crystal & symmetry & functional & result & measured \\
\hline
KAl$_{3}$(SO$_{4}$)$_{2}$(OH)$_{6}$ & #166 & DFT (r2SCAN) & gap slope with pressure 101 meV/GPa; computed gap slope with log volume -5.57 eV; computed least direct gap slope with log volume -5.43 eV; hydrostatic bulk modulus 55.4 GPa & - \\
zirconium chloride ZrCl$_{4}$ & #13 & r²SCAN+rVV10 & gap slope with pressure -161 meV/GPa; computed gap slope with log volume 2.08 eV; computed least direct gap slope with log volume 2.01 eV; hydrostatic bulk modulus 12.9 GPa & - \\
defect chalcopyrite HgGa$_{2}$Se$_{4}$ & - & r²SCAN+rVV10 & gap slope with pressure 44.6 meV/GPa; computed gap slope with log volume -1.84 eV; computed least direct gap slope with log volume -1.84 eV; hydrostatic bulk modulus 41.4 GPa & bulk modulus = 39 GPa (powder, high-pressure XRD to 13.2 GPa in methanol-ethanol) \\
Sr2SiO4 & Fddd & DFT (r2SCAN) & gap slope with pressure 51.4 meV/GPa; computed gap slope with log volume -4.67 eV; computed least direct gap slope with log volume -4.87 eV; hydrostatic bulk modulus 90.9 GPa & - \\
NaMg3Al6Si6O18(BO3)3(OH)4 & R3m & DFT (r2SCAN) & gap slope with pressure 45.4 meV/GPa; computed gap slope with log volume -5.47 eV; computed least direct gap slope with log volume -5.32 eV; hydrostatic bulk modulus 121 GPa & - \\
lanthanum silver palladium oxide La$_{2}$AgPdO$_{6}$ & #2 & DFT (r2SCAN) & gap slope with pressure -7.1 meV/GPa; computed gap slope with log volume 1.04 eV; computed least direct gap slope with log volume 0.10 eV; log moment slope with log volume 0.26; hydrostatic bulk modulus 147 GPa & - \\
Ca$_{2}$PBr & #166 & r²SCAN+rVV10 & gap slope with pressure -78.9 meV/GPa; computed gap slope with log volume 3.12 eV; computed least direct gap slope with log volume 2.73 eV; hydrostatic bulk modulus 39.5 GPa & - \\
(H$_{3}$O)NO$_{3}$ & #33 & r²SCAN+rVV10 & gap slope with pressure -10.0 meV/GPa; computed gap slope with log volume 0.17 eV; computed least direct gap slope with log volume 0.04 eV; hydrostatic bulk modulus 16.8 GPa & - \\